compound  symmetry  case  method  result  experimental value
BaSrPdGa  R3m  -  r2SCAN+rVV10  density of states within about 0.2 eV of the Fermi level 1.011 states/eV per atom; mean Fermi velocity 3.138 10⁵ m/s  -
L12 TaIr3  -  P = 2 GPa  rSCAN  volume 15 Å³ per atom  TaIr3 (Pm-3m) at ambient pressure: volume 14.67 Å³/atom (diffraction)